PBE+D3(BJ) predicts that ordered GaTe0.5Se0.5 (P3m1) (P = 6 GPa) has a volumetric strain of -12.41 %. DFT (PBE) predicts that Ta2Nb4C3 (C2/m) (C2/m order with 39% unlike pairs) has a density of electronic states g(E) within roughly 0.2 eV on either side of the Fermi level of 0.351 states/eV per atom. MS2 predicts that PtNiGe (Pm) (+0.8% biaxial strain in the (010) plane) has a computed band gap of 0.00 eV. DFT-LDA gives a sheet of In3TeSeS a formation enthalpy of -0.40 eV/atom. PBE+D3(BJ) gives cotunnite-type calcium dihydride (remark: doubtful: it includes the strain energy of another functional's geometry) a formation enthalpy of -0.64 eV/atom. In the lab, CaH2 (Pnma) shows a formation enthalpy of -188.7 kJ/mol (orthorhombic, 298 K). PET-OMat-S+D3(BJ) (machine-learned potential) gives LiAlI4 (lithium aluminum iodide) (P-4m2) (remark: doubtful: the cell is unstable against strain in DFT) an elastic constant C11 of 21.13 GPa, an elastic constant C12 of 34.29 GPa, an elastic constant C13 of 22.85 GPa, an elastic constant C33 of 20.89 GPa and an elastic constant C44 of 4.86 GPa. DFT (r2SCAN) predicts that PdMoGe (P4/nmm) has a density of electronic states g(E) within roughly 0.2 eV on either side of the Fermi level of 0.606 states/eV per atom. DFT (PBEsol) gives ordered MnS0.5Se0.5 (P-6m2) (uniaxial strain ∥ [1-100]: -2%) a total magnetic moment per atom of 0.00 Bohr magnetons per atom. DFT-LDA predicts that cubic calcium titanium trioxide (Pm-3m) has a volume of 11.1 Å³ per atom. When CaTiO3 (Pnma) is measured, the volume is 11.18 Å³/atom (298 K, diffraction). DFT (r2SCAN) predicts that ordered Ta0.5Nb0.5Ru3 (P4/mmm) (uniaxial strain ∥ [100]: -0.75%) has a density of electronic states g(E) within roughly 0.2 eV on either side of the Fermi level of 1.098 states/eV per atom and a uniaxial tensile stress (negative in compression) of -1.624 GPa. DFT (r2SCAN) gives Ba3Ti2ZrO9 (Cmmm) (-1.6% biaxial strain in the (001) plane) (remark: doubtful) a m_h* (harmonic average over directions) of 1.295 m₀. DFT (r2SCAN) predicts that Hf2PbSrO6 (I-42m) (remark: doubtful) has a m_h* (harmonic average over directions) of 1.753 m₀.